DFT results

GGA-PBE gives SrMgZnN2 (space group P2/c) an a of 6.344 Å, a unit-cell parameter b of 7.201 Å, a c-axis length of 6.234 Å, a density of 4.788 g cm⁻³, an average nearest-neighbor distance ⟨d_NN⟩ of 2.259 Å and a conventional-cell β of 90.12 °.
PET-MAD-S 1.6 (machine-learned potential) predicts that rhombohedral HfTiN2 (space group R3m, no. 160) has a K_0 of 187 GPa.
PBEsol+D3 predicts that monoclinic Ge3SiO8 (space group C2/m, no. 12) (-2.4% [100] uniaxial strain) has an energy relative to the unstrained structure of 2.636 meV atom⁻¹ and a uniaxial stress σ (positive in tension) of -4.075 GPa.
PET-MAD-S 1.6 (machine-learned potential) gives cubic KLaTi2O6 (space group Fm-3m, no. 225) an average volume per atom of 12 Å^3/atom.
GGA-PBE predicts that orthorhombic Fe3TlSn (space group Pnma, no. 62) has an average volume per atom of 17 Å^3/atom.
rev-vdW-DF2 predicts that fcc Pt (at p = 16 GPa) has an average volume per atom of 15 Å^3/atom. Experiment gives Pt (Fm-3m) at ambient pressure a volume of 15.08 Å³/atom (diffraction).
r2SCAN meta-GGA gives CuBiC2O6 (space group R-3) (remark: doubtful) a reciprocal of the direction-averaged inverse hole effective mass of 3.150 m_e.
PBE+D3(BJ) gives orthorhombic SnTiN2Cl2 (space group Pmm2, no. 25) a lowest zone-centre optic mode frequency (negative when imaginary) of -151.0 cm⁻¹, a mean clamped-ion dielectric constant of 7.074 and a static refractive index n(0) averaged over directions of 2.660.
DFT-LDA gives trigonal AlGaN2 (space group P3m1, no. 156) a calculated E_g (direct) of 2.943 eV.
rVV10 gives trigonal WMo3Se2Te6 (space group P3m1, no. 156) (-1.5% [0001] uniaxial strain) an a of 3.540 Å, a c-axis length of 27.55 Å, a density of 7.748 g cm⁻³, an average nearest-neighbor distance ⟨d_NN⟩ of 2.704 Å, a shortest bond length from W to its first coordination sphere of 2.605 Å and a largest W–ligand distance in the first coordination shell of 2.763 Å.
PBE0@PBE predicts that a 2D form of Sn2SSe3 has a calculated E_g (direct) of 2.224 eV.
GGA-PBE predicts that Cr2PCl (space group P-4m2) has a lowest zone-centre optic mode frequency (negative when imaginary) of 65.78 cm⁻¹.
GGA-PBE gives La2FeAlO6 (space group R-3) (remark: doubtful) a reciprocal of the direction-averaged inverse hole effective mass of 1.912 m_e.
GGA-PBE gives NbCoAl (space group Amm2) an enthalpy of formation of -0.4 eV/atom.
DFT-LDA gives tetragonal Li6NBr3 (space group I4/m, no. 87) (relaxed from the Cm phase) a ΔE (vs. I4/m phase) of 0.000 meV atom⁻¹.
RPBE gives orthorhombic TiSiO4 (space group Cmmm, no. 65) (-0.75% [100] uniaxial strain) an energy relative to the unstrained structure of 0.681 meV atom⁻¹ and a uniaxial stress σ (positive in tension) of -2.873 GPa.